Calculated properties

crystal; space group; system; functional; cell volume per atom [Å³ per atom]; experiment
AlGaNAs; P3m1; -; revPBE; 18; -
ZrN; P63/mmc; -1.5% biaxial strain in the (0001) plane; PBEsol; 12; unstrained ZrN (Fm-3m): volume 11.99 Å³/atom (diffraction)
Ga2YBN4; Pm; -; SevenNet-l3i5 (machine-learned potential); 12; -
InNdBa₂; Fm3̄m; -; PBE; 41; -